First-principles data

PBE gives Ge2SiO6 (C2) a formation energy of -1.97 eV per atom.

r2SCAN predicts that Cs4BaS3 (Pm) (without spin polarization) has a volume of 41.9 A^3/atom.

r2SCAN predicts that double perovskite La2NiIrO6 has a maximum atomic magnetic moment μ_max of 1.62 Bohr magnetons, a net magnetization of 0.28 T, an absolute DOS spin polarization at E_F of 98 % and a magnetic energy difference ΔE = E_other − E_FM (lowest-energy other order) of 8 meV per magnetic atom.

a learned potential, on a structure that the potential relaxed and DFT didn't gives NaMgN (P4/nmm) a V_MLIP (MLIP-relaxed geometry, not DFT-relaxed) of 13.45 A^3/atom, a MLIP formation energy (MLIP-relaxed structure, no DFT relaxation) of -0.420 eV per atom and a ML-potential decomposition energy (negative if stable, structure relaxed by the potential and not by DFT) of 86 meV/atom.

r2SCAN predicts that CsVN2 (Fd-3m) has a magnetic moment per atom of 0.00 μB/atom.

HSE06 predicts that CaYbH4 (P21/m) has a calculated electronic band gap of 1.97 eV.

r2SCAN predicts that LiLuGe (P63/mmc) has a magnetic moment per atom of 0.00 μB/atom.

r2SCAN predicts that Am2O2(CN2) (P-3m1) has a formation energy of -1.94 eV per atom.

r²SCAN+rVV10 gives NaMg2PBr2 (P-3m1) a volume of 22.4 A^3/atom.

r²SCAN+rVV10 predicts that KAg2AcTe4 (I4mm) has a modulus of rigidity (G) of 13 GPa and a Young's modulus E of 34 GPa.

PBE gives CsKS (P63mc) a formation energy of -1.00 eV per atom.

r2SCAN gives Cs2Li2MgCrTe4 (C2/m) a volume of 33.8 A^3/atom.

r2SCAN gives NpRu2Si2 (I4/mmm) a formation energy of -0.86 eV per atom.

an optimally tuned hybrid (PBE-based, with a spin-orbit correction) predicts that spinel ZnSc2S4 has an offset of the lowest direct gap above the band gap, calculated with the optimally tuned hybrid of 0.00 eV.

r²SCAN+D4 gives GeH2Br2 (P21) a formation energy of -0.33 eV per atom.

r²SCAN+rVV10 gives Cs2BiCrS4 (R-3m) a formation energy of -1.02 eV per atom.

r²SCAN+rVV10 gives CsAg2As (I41/amd) a formation energy of -0.17 eV per atom.

r2SCAN gives YOs2B3 (Cmcm) a ρ of 12.21 g/cm^3, an energy relative to competing phases of 72 meV/atom, a crystal binding energy relative to isolated atoms of 6.96 eV per atom and a density of states at the Fermi level of 0.25 per eV per atom.

r²SCAN+U+rVV10 gives TiCl3 (P-1) a ρ of 2.66 g/cm^3. Measurements on TiCl3 (hexagonal) find a density of 2.64 g/cm³ (298 K).

r2SCAN gives Rb4Au2Te (I4/mmm) a volume of 42.1 A^3/atom.

r²SCAN+U+rVV10 gives CsMo2OBr5 (P4/mmm) a formation energy of -1.12 eV per atom.

r2SCAN gives CdFe2S4 (I-42m) a magnetic moment per atom of 0.00 μB/atom.

HSE06 predicts that double perovskite Sr2InTaO6 has a calculated electronic band gap of 5.89 eV. As measured, it has a band gap of 3.84 eV (powder, diffuse reflectance).

r2SCAN predicts that NaLiPtBi (F-43m) has a ρ of 9.51 g/cm^3, a crystal binding energy relative to isolated atoms of 3.07 eV per atom and a density of states at the Fermi level of 0.335 per eV per atom.